Simulation summary

| formula | symmetry | system | functional | remark | result | measured |
|---|---|---|---|---|---|---|
| PuRu | Pm-3m | +2.4% uniaxial strain along [110] | r²SCAN | doubtful | cell volume per atom 20 A^3/atom | unstrained PuRu (Pm-3m): volume 19.03 Å³/atom (diffraction) |
| NiAl7 | I4/mmm, #139 | - | PBEsol | - | Voigt–Reuss–Hill shear modulus 54.75 GPa; E_VRH 139.0 GPa; c11 156.5 GPa; c12 85.78 GPa; c13 58.60 GPa; c33 184.0 GPa | - |
| Ca4Bi4O8IBr3 | Cm | -1.5% biaxial strain in the (010) plane | PBEsol | - | me* 0.62 mₑ | - |
| Pd3Sb2S8 | P-3m1, #164 | - | rVV10 | - | lowest ω_opt(Γ) (< 0 if imaginary) 49.34 1/cm | - |
| ordered Ba1.5Sr0.5PbO4 | Amm2, #38 | - | r²SCAN | - | me* 0.45 mₑ | - |
| AlCo2Cu5 | C2/m, #12 | - | PBEsol | - | electronic DOS in a window of about ±0.2 eV centered on the Fermi energy 0.900 states/eV per atom; electron spin polarization in an energy window around EF -56.34 %; largest local spin magnetic moment μ_spin 0.875 μB | - |
| Cs2InH5 | P4/mmm, #123 | - | HSE06 | - | me* 0.42 mₑ | - |
| Hg2MgTe3 | I4/mmm, #139 | - | PBEsol | - | E_form -0.3 eV/atom | - |
| RbKCdO2 | I4mm, #107 | -3% biaxial strain in the (001) plane | mBEEF | - | cell volume per atom 23 A^3/atom | - |
| C16H24Br4CuN2 | C2 | - | rVV10 | - | E_form -0.3 eV/atom | - |
| Zr3Ru2Pt | P4/mmm, #123 | +2% biaxial strain in the (001) plane | r²SCAN-L | - | cell volume per atom 18 A^3/atom | - |
| Al7P2As2Sb3 | R3m, #160 | - | MACE-MPA-0 (machine-learned potential) | - | Voigt–Reuss–Hill shear modulus 29.36 GPa; E_VRH 77.10 GPa; c11 113.0 GPa; c12 47.43 GPa; c13 43.52 GPa; c33 123.7 GPa | - |
| C8H9FN2O3 | P-1, #2 | - | HSE06+D3 | doubtful | me* 3.73 mₑ | - |
| ordered Ba0.5Sr0.5HgSb | P-3m1, #164 | - | HSEsol | - | calculated band-gap energy 0.0 eV | - |
| MgCu2-type HfMo2 | - | - | HSE06 | - | cell volume per atom 18 A^3/atom | volume 17.97 Å³/atom (diffraction) |
| Hg5CdS3Se3 | P3m1 | - | HSE06 | - | calculated lowest direct band-gap energy E_dir 0.200 eV | - |
| CeIr3B | Pm-3m, #221 | -2.4% biaxial strain in the (001) plane, other dimensions held | MACE-MPA-0 (machine-learned potential) | - | elastic strain energy 29.37 meV/atom; half-trace of the in-plane stress tensor (compression negative) -13.63 GPa | - |
| PbMn6Te7 | R3m, #160 | - | PET-OMat-S (machine-learned potential) | - | cell volume per atom 34 A^3/atom | - |
| PtV2Se6 | C2/m | spins ferromagnetic | OFR2 | - | electronic DOS in a window of about ±0.4 eV centered on the Fermi energy 0.446 states/eV per atom; electron spin polarization in an energy window around EF 49.68 %; largest local spin magnetic moment μ_spin 1.258 μB | - |
| Sn5Se5S | Cm | - | SOGGA | - | cell volume per atom 26 A^3/atom | - |
| Ga4Al3As7 | R3, #146 | - | PBEsol | - | me* 0.07 mₑ | - |
| Pt3Se2 | R32 | - | optB86b-vdW | - | E_form 0.0 eV/atom | - |
| NiAg3 | P4/nmm | - | EAM (force field) | - | bulk modulus B0 106 GPa | - |
| vanadium digermanide | P6_222, #180 | - | SCAN | - | cell volume per atom 14 A^3/atom | - |